Formula; Symmetry; Case; Functional; Remark; Result; observed
Co2Ru2GeSi3; Pm; -; SevenNet-l3i5 (machine-learned potential); -; enthalpy of formation -0.48 eV atom⁻¹; -
HgF; #139; -; DFT-LDA; -; calculated VBM–CBM gap 1.23 eV; -
AlAgCo₂; #225; -; EAM (force field); without LO-TO splitting; top zone-centre optical mode 260 cm^-1; -
Ru3HgC; Pm-3m; -; rev-vdW-DF2; doubtful; magnetic moment 0.00 μB per atom; -
NbTi₂C₂N; #107; -; SCAN; -; electronic DOS in a window of about ±0.2 eV centered on the Fermi energy 0.332 states/eV per atom; -
SnVS₄; #164; uniaxial strain ε = +2% along [1-100]; DFT-LDA; -; "electronic DOS in a window of about ±0.2 eV centered on the Fermi energy 0.357 states/eV per atom; spin polarization P close to the Fermi level 81.26 %; max. atomic spin moment ms 1.022 μB; elastic strain energy 3.212 meV atom⁻¹; σ_uniaxial (tensile > 0) 2.437 GPa"; -
Zr₇C₃N₄; #12; (001) plane strained biaxially by -1.6%; GGA-PBE; -; average volume per atom 12.3 Å^3/atom; -
CoRu2Ni; Cm; -; optB88-vdW; -; calculated VBM–CBM gap 0.00 eV; -
MoW₂O₉; #65; [001]–[100] shear strain: +2.25%; GGA-PBEsol; doubtful: the gap is so narrow that the bands may be inverted; effective mass of electrons 0.22 m0; -
MoSe₂; -; two-dimensional structure, uniaxial strain εyy = +2.4%, y in-plane and ⊥ shortest lattice vector; GGA-PBEsol; -; "elastic strain energy 5.670 meV atom⁻¹; σ2D (uniaxial, tensile positive) 2.534 N/m"; -
WTeSe; -; sheet, +0.75% biaxial strain in its plane; PET-OMat-S (machine-learned potential); without LO-TO splitting; top zone-centre optical mode 273 cm^-1; -
MoCuKN₂; #115; -; GGA-PBE; -; electronic DOS in a window of about ±0.2 eV centered on the Fermi energy 0.558 states/eV per atom; -
tetragonal TiBaO₃; #99; (100) plane strained biaxially by +0.75%; GGA-PBEsol; -; "unit cell dimension c 4.083 Å; crystal density 6.042 g cm⁻³; mean nearest-neighbour distance 2.082 Å; distance from titanium to the closest atom in its first coordination shell 1.828 Å; longest Ti bond length in the first coordination shell 2.254 Å; relative change in the (100) interplanar spacing -0.496 %"; "unstrained TiBaO3 (P4mm): density 6.02 g/cm³ (300 K); unstrained TiBaO3 (tetragonal perovskite, P4mm): a = 3.994, c = 4.033 Å (XRD)"
FeB-type TiSi; #62; at a pressure of 5 GPa; PET-OMat-S (machine-learned potential); -; average volume per atom 14.5 Å^3/atom; -
InAs; -; (001) plane strained biaxially by -1%; GGA-PBE; -; average volume per atom 29.1 Å^3/atom; unstrained InAs (F-43m): volume 27.79 Å³/atom (diffraction)
Ge₂SbAlTe₅; #156; 30% unlike-species pairs, P3m1 ordering; rev-vdW-DF2; -; "crystal density 6.013 g cm⁻³; mean nearest-neighbour distance 2.905 Å; a-axis lattice constant 4.173 Å; unit cell dimension c 34.13 Å"; -
WHfN₂; #187; -; r2SCAN meta-GGA; -; lowest zone-center optical phonon frequency (negative if imaginary) 126.3 cm^-1; -
Ga₂RbCsBrCl₅; #44; -; PBE+D3; -; average volume per atom 30.0 Å^3/atom; -
cubic BaCl2; Fm-3m; -; PBE+D3(BJ); -; "shear modulus (VRH average) 12.21 GPa; Young's modulus E in the Hill approximation 32.53 GPa; energy per atom referenced to the Pnma structure 3.96 meV atom⁻¹; ν_VRH 0.332; longitudinal sound velocity vl (polycrystalline) 3.699 km s⁻¹"; -
α-quartz GeO₂; -; -; rigid-ion Morse (force field); -; average volume per atom 16.6 Å^3/atom; volume 13.53 Å³/atom (diffraction)
Sn₃SiGe₄; #8; (001) plane strained biaxially by +1%; PBE0; doubtful: the k-mesh, or the interpolation on it, may be too coarse; calculated minimum vertical band gap 0.510 eV; -
β-ZnP₂O₆; -; under uniaxial strain of +1% in the [010] direction, other dimensions fixed; GGA-PBEsol; -; "mean nearest-neighbour distance 1.564 Å; distance from phosphorus to the closest atom in its first coordination shell 1.488 Å; longest P bond length in the first coordination shell 1.614 Å"; -
Co2Au; P63/mmc; at 6 GPa; r2SCAN meta-GGA; -; "electronic DOS in a window of about ±0.2 eV centered on the Fermi energy 0.835 states/eV per atom; spin polarization P close to the Fermi level -71.30 %; max. atomic spin moment ms 2.004 μB"; -
NiCoGeSi; #31; (001) plane strained biaxially by -1.2%; GGA-PBE; -; "electronic DOS in a window of about ±0.2 eV centered on the Fermi energy 0.395 states/eV per atom; elastic strain energy 3.266 meV atom⁻¹; mean in-plane stress (negative in compression) -3.368 GPa"; -
fluorite-type CoSi₂; #225; uniaxial strain ε = +0.5% along [111]; GFN1-xTB (tight binding); -; "elastic strain energy 0.143 meV atom⁻¹; σ_uniaxial (tensile > 0) 0.692 GPa"; -
AlGaPSb; #156; -; HSE06@PBE; -; calculated VBM–CBM gap 0.76 eV; -
Nb₃Na₂S₆Te; #189; -; DFT-LDA; -; average volume per atom 20.0 Å^3/atom; -
InCl; -; sheet; GGA-PBE; -; E_vac − E_CBM 2.46 eV; -
B2 RuTa; -; -; PET-MAD-S 1.6 (machine-learned potential); -; average volume per atom 15.7 Å^3/atom; volume 16.19 Å³/atom (diffraction)
Co₂LuGeSi; #107; -; SCAN; -; electronic DOS in a window of about ±0.2 eV centered on the Fermi energy 0.414 states/eV per atom; -
β-BiKS₂; -; -; r2SCAN meta-GGA; -; calculated VBM–CBM gap 1.78 eV; optical gap 1.55 eV (at room temperature, by diffuse reflectance, on a powder)
MoAl₂; #225; -; DFT-LDA; without LO-TO splitting; top zone-centre optical mode 290 cm^-1; -